DFT results

At the MS1 level, InBN2 (space group I-42d, No. 122) shows a calculated energy gap of 2.0 eV. According to DFT-HSE06, Mg3SnTe4 (space group R-3m, No. 166) has a calculated energy gap of 0.2 eV. At the DFT-r2SCAN level, Ti4Mo4C3N (space group I4mm, No. 107) shows a calculated energy gap of 0.0 eV. At the DFT-HSE06 level, Fr2Rb2Ag4TeSe3 (space group Cm, No. 8) shows a calculated energy gap of 0.9 eV. According to DFT-HSE06, beta-Ge3N4 (space group P63/m) has a calculated energy gap of 3.8 eV. At the HSE12 level, Mn2FeGe3 (space group Cmmm, No. 65) shows a calculated energy gap of 0.0 eV. At the vdW-DF2 level, Y2ScNa3O6 (space group C2/m, No. 12) (using the Y2ScCu3O6 cell parameters) shows a calculated energy gap of 2.2 eV. According to r2SCANh, CsRb2TaSe4 (space group I-42m, No. 121) (using the CsRb2TaPo4 cell parameters) has a calculated energy gap of 3.0 eV. According to DFT-HSE06, wurtzite cadmium selenide (+2% biaxial strain parallel to (10-10), zero out-of-plane strain) has a calculated energy gap of 1.4 eV. As measured, unstrained CdSe (P63mc) has a band gap of 1.7 eV (300 K). According to N12-SX, CdZn3S4 (space group P-4m2, No. 115) has a calculated energy gap of 3.0 eV. In the lab, Cd0.25Zn0.75S (alloy, P63mc) shows a band gap of 3.2 eV (film, optical absorption). At the rVV10 level, Pb3Sn3Se2Te4 (space group C2/m) (+1.5% biaxial strain in the (010) plane) (remark: doubtful: the gap is so narrow that the bands may be crossed or inverted) shows a calculated energy gap of 0.1 eV. At the rev-vdW-DF2+SOC level, BaNiO3 (barium nickelate) (space group Pm-3m, No. 221) shows a calculated energy gap of 0.0 eV.